Simulation summary

| Crystal | Symmetry | System | Functional | Remark | Result | measured |
|---|---|---|---|---|---|---|
| HInO$_{2}$ | Pmn2$_{1}$, No. 31 | F-on-O substitution (4-fold site), 1 out of 16 | DFT-r2SCAN | - | calculated largest gap near E$_{F}$ 2.280 eV; calculated ε(lowest unoccupied) − ε(highest occupied) 0.000 eV | HInO2 (Pmn21): optical gap 3.7 eV (at an unstated temperature, by diffuse reflectance, on a powder) |
| TiTaGe2Si2 | C2 | (100) surface, 8.5 Å film | vdW-DF | - | electronic DOS in a window of about ±0.2 eV centered on the Fermi energy 0.611 states/eV per atom | - |
| Al$_{2}$PAs | R3m, No. 160 | - | PBE+D3(BJ) | doubtful: it includes the strain energy of another functional's geometry | E$_{f}$ -0.5 eV/atom | - |
| Sc3P2 | P4/m | - | DFT-PBEsol | doubtful: it includes the strain energy of another functional's geometry | E$_{f}$ -1.3 eV/atom | - |